Computed values

PBE+D3(BJ) predicts that PbHgS2 (R3m, rhombohedral) has a volumetric mass density of 8.384 g/cm3, a mean nearest-neighbour (NN) spacing of 2.807 Å, a unit-cell edge length a of 3.965 Å, a c-axis lattice parameter of 20.59 Å and a mean distance between the sulfur site and the 3 closest atoms of 2.770 Å.
DFT (r2SCAN) gives Ga3AsSb2 (I-4m2, tetragonal) a volumetric mass density of 5.452 g/cm3, a mean nearest-neighbour (NN) spacing of 2.573 Å, a unit-cell edge length a of 4.237 Å, a c-axis lattice parameter of 17.90 Å and a mean distance between the gallium site and the 4 closest atoms of 2.592 Å.
DFT (PBEsol) predicts that VSe (P63mc, hexagonal) has a volumetric mass density of 4.691 g/cm3, a mean nearest-neighbour (NN) spacing of 2.460 Å, a unit-cell edge length a of 3.915 Å, a c-axis lattice parameter of 6.929 Å and a minimum nearest-neighbour distance for V of 2.460 Å.
DFT (PBEsol) gives A15 Nb3Pt (Pm-3n) a volumetric mass density of 11.67 g/cm3, a mean nearest-neighbour (NN) spacing of 2.640 Å, a unit-cell edge length a of 5.128 Å and a mean distance between the platinum site and the 12 closest atoms of 2.867 Å. Experiment gives Nb3Pt (Pm-3n) a density of 11.5 g/cm³ and a = 5.15 Å (experimental value quoted from earlier compilations).
DFT (PBE) gives Sn2CGe (P3m1, trigonal) a volumetric mass density of 5.917 g/cm3, a mean nearest-neighbour (NN) spacing of 2.345 Å, a unit-cell edge length a of 3.945 Å, a c-axis lattice parameter of 6.706 Å and a mean distance between the Sn site and its first-shell neighbors of 2.325 Å.
DFT (r2SCAN) gives Zn6S5Se (P3m1) a volumetric mass density of 4.349 g/cm3, a mean nearest-neighbour (NN) spacing of 2.343 Å, a unit-cell edge length a of 3.838 Å, a c-axis lattice parameter of 18.90 Å and a mean distance between the zinc site and the 4 closest atoms of 2.355 Å.
DFT (PBEsol) gives magnetite (Fe3O4) (Fd-3m, cubic) (ε_[001] = +2%, uniaxial) a volumetric mass density of 5.417 g/cm3, a mean nearest-neighbour (NN) spacing of 1.906 Å, a min. O–1NN distance of 1.859 Å, a distance from oxygen to the furthest atom in its first coordination sphere of 2.055 Å and a mean transverse normal strain of -0.732 %. When unstrained Fe3O4 (inverse spinel, Fd-3m) is measured, the density is 5.2 g/cm³.
DFT (PBE) predicts that LiRuCd2 (Fm-3m) (remark: doubtful) has a volumetric mass density of 8.063 g/cm3.
DFT (PBEsol) predicts that Ga2AlN3 (P3m1, trigonal) (P3m1-type order, 17% pairs of dissimilar atoms) has a volumetric mass density of 5.214 g/cm3, a mean nearest-neighbour (NN) spacing of 1.920 Å, a unit-cell edge length a of 3.158 Å and a c-axis lattice parameter of 15.37 Å.
DFT (PBEsol) gives Ta6PtAl (Pm-3, cubic) a volumetric mass density of 15.97 g/cm3, a mean nearest-neighbour (NN) spacing of 2.639 Å, a unit-cell edge length a of 5.142 Å and a mean distance between the tantalum site and the 14 closest atoms of 2.988 Å.
DFT (PBEsol) predicts that α-cristobalite GeO2 (P41212) has a volumetric mass density of 3.898 g/cm3, a mean nearest-neighbour (NN) spacing of 1.754 Å, a unit-cell edge length a of 4.980 Å and a mean distance between the germanium site and the 4 closest atoms of 1.756 Å. Measurements on it find a = 4.99, c = 7.06 Å (α-cristobalite type). Measurements on GeO2 (phase not stated) find a density of 4.228 g/cm³ (given as specific gravity).
DFT (PBEsol) gives FeTe (P63/mmc, hexagonal) a volumetric mass density of 8.104 g/cm3, a mean nearest-neighbour (NN) spacing of 2.524 Å, a unit-cell edge length a of 3.979 Å, a c-axis lattice parameter of 10.96 Å and a mean distance between the iron site and the 6 closest atoms of 2.612 Å. Experimentally, FeTe (P4/nmm) has a density of 6.8 g/cm³.
DFT (PBE) predicts that HfSiO4 (Pmma, orthorhombic) has a volumetric mass density of 3.242 g/cm3, a mean nearest-neighbour (NN) spacing of 1.728 Å, a unit-cell edge length a of 5.583 Å, a b lattice parameter of 5.935 Å, a c-axis lattice parameter of 8.364 Å and a mean distance between the hafnium site and the 4 closest atoms of 1.933 Å. In the lab, HfSiO4 (hafnon, I41/amd) shows a density of 6.97 g/cm³ (calculated from X-ray cell, synthetic).
r²SCAN+D3(BJ) predicts that InGaSe2Te (R3m, rhombohedral) has a volumetric mass density of 6.149 g/cm3, a mean nearest-neighbour (NN) spacing of 2.703 Å, a unit-cell edge length a of 3.943 Å, a c-axis lattice parameter of 28.29 Å and a mean distance between the indium site and the 6 closest atoms of 2.785 Å.
DFT (PBE) gives phenacite-type Ge3N4 a volumetric mass density of 5.146 g/cm3, a mean nearest-neighbour (NN) spacing of 1.849 Å, a unit-cell edge length a of 8.106 Å, a c-axis lattice parameter of 3.106 Å and a mean distance between the germanium site and the 4 closest atoms of 1.852 Å. When it is measured, a = 8.028, c = 3.077 Å (β). When Ge3N4 (hexagonal) is measured, the density is 5.25 g/cm³ (powder, 298 K).
DFT (PBE) predicts that C15 LaNi2 (Fd-3m) (-1.5% biaxial strain in the (001) plane) has a volumetric mass density of 8.581 g/cm3, a mean nearest-neighbour (NN) spacing of 2.720 Å, a min. Ni–1NN distance of 2.569 Å, a distance from nickel to the furthest atom in its first coordination sphere of 2.614 Å and a lattice strain perpendicular to the (001) planes of 1.922 %.